DFT results

IrPdSi$_{2}$ (space group Pmn2$_{1}$, no. 31) was studied in optB88-vdW, where its cell volume per atom equals 15 Å³/atom.

BeCd2Te3 (space group P3m1) (+1.2% biaxial strain in the (0001) plane) was studied in DFT (r2SCAN), where its cell volume per atom equals 31 Å³/atom.

ScIn$_{2}$GaN$_{4}$ (space group Pmm2, no. 25) was studied in hybrid DFT (HSE06), where its cell volume per atom equals 11 Å³/atom.

Within DFT (PBEsol), FrLuSe2 (space group R-3m) is found to have a cell volume per atom of 31 Å³/atom.

MgHg$_{2}$Zn$_{4}$O$_{7}$ (space group R3m, no. 160) was studied in DFT (PBEsol), where its cell volume per atom equals 13 Å³/atom.

La$_{2}$ZnSi (space group Pmc2$_{1}$, no. 26) was studied in DFT (r2SCAN), where its cell volume per atom equals 27 Å³/atom.

Within MACE-MPA-0 (machine-learned potential), Cs2CaCd2S4 (space group C2/m) (+1.2% uniaxial strain along [100]) is found to have a cell volume per atom of 30 Å³/atom.

Sr$_{3}$CaSiGeO$_{8}$ (space group C2, no. 5) was studied in DFT (PBEsol), where its cell volume per atom equals 15 Å³/atom.

Al$_{4}$NAs$_{3}$ (space group Amm2, no. 38) was studied in DFT (r2SCAN), where its cell volume per atom equals 19 Å³/atom.

Within r²SCAN+D3(BJ), Cd5ZnO6 (space group P-4m2) is found to have a cell volume per atom of 19 Å³/atom.

Ga$_{4}$AlN$_{2}$As$_{3}$ (space group R3m, no. 160) ((0001) in-plane biaxial strain of +1%) was studied in PET-OMat-S (machine-learned potential), where its cell volume per atom equals 19 Å³/atom.

LiAgZnSiSe$_{3}$Te (space group P1, no. 1) was studied in MACE-MPA-0 (machine-learned potential), where its cell volume per atom equals 26 Å³/atom.

MgHfIrIn (space group F$\bar{4}$3m, no. 216) was studied in SCAN, where its cell volume per atom equals 18 Å³/atom.

Within r²SCAN+D3(BJ), PCl$_{3}$ (space group P6$_{3}$, no. 173) (1 GPa) is found to have a cell volume per atom of 27 Å³/atom.

SnGeSSe (space group Pmmn) (at 1 GPa) was studied in DFT (r2SCAN), where its cell volume per atom equals 24 Å³/atom.

Within optB86b-vdW, LiMgPdSn-type CrFeCoGa (remark: doubtful) is found to have a cell volume per atom of 12 Å³/atom.

Within r²SCAN+SOC, TiW$_{2}$Nb$_{3}$C$_{3}$ (space group R3, no. 146) is found to have a cell volume per atom of 13 Å³/atom.

Within BLYP, Lu$_{2}$NiZn (space group Fm$\bar{3}$m, no. 225) is found to have a cell volume per atom of 20 Å³/atom.

Within PET-OMat-S (machine-learned potential), chalcopyrite CuInS$_{2}$ is found to have a cell volume per atom of 22 Å³/atom. When CuInS2 (I-42d) is measured, the volume is 21.04 Å³/atom (diffraction).

Within SevenNet-l3i5 (machine-learned potential), Cd2HgZnTe2SeS (space group Pmm2) is found to have a cell volume per atom of 30 Å³/atom.

Within DFT (PBEsol), CaCuIn2 (space group Cmcm) is found to have a cell volume per atom of 22 Å³/atom. When it is measured, the volume is 22.09 Å³/atom (diffraction).

Y$_{3}$Rh$_{2}$Ag (space group P4/mmm, no. 123) ((001) in-plane biaxial strain of -0.75%) was studied in PET-OMAD-S (machine-learned potential), where its cell volume per atom equals 20 Å³/atom.

Within DFT (PBEsol), Y$_{2}$BC$_{3}$ (space group Imm2, no. 44) is found to have a cell volume per atom of 10 Å³/atom.

Within DFT (r2SCAN), HfNbTi$_{2}$C$_{4}$ (space group Cmmm, no. 65) is found to have a cell volume per atom of 11 Å³/atom.

BiSbSTeSe (space group Cm, no. 8) was studied in r²SCAN+D3(BJ), where its cell volume per atom equals 29 Å³/atom.

Within r²SCAN+D4, CaGa$_{3}$Al (space group I4mm, no. 107) (8 GPa) is found to have a cell volume per atom of 18 Å³/atom.

Within DFT (r2SCAN), MgCu$_{4}$P$_{2}$ (space group P4$_{2}$/mnm, no. 136) is found to have a cell volume per atom of 14 Å³/atom.

Within hybrid DFT (HSE06), SrTe (space group P6$_{3}$/mmc, no. 194) (1.5 GPa) is found to have a cell volume per atom of 36 Å³/atom.

Within DFT (r2SCAN), BaIrNiAs$_{2}$ (space group I$\bar{4}$m2, no. 119) is found to have a cell volume per atom of 21 Å³/atom.

Within DFT (PBEsol), Au4Ag (space group C2/m) is found to have a cell volume per atom of 17 Å³/atom.

Hf2S (space group P63/mmc) (+0.75% biaxial strain in the (0001) plane) was studied in DFT (PBEsol), where its cell volume per atom equals 19 Å³/atom.

LaPbO$_{2}$Br (space group I4mm, no. 107) ((001) in-plane biaxial strain of +2%) was studied in DFT (r2SCAN), where its cell volume per atom equals 23 Å³/atom.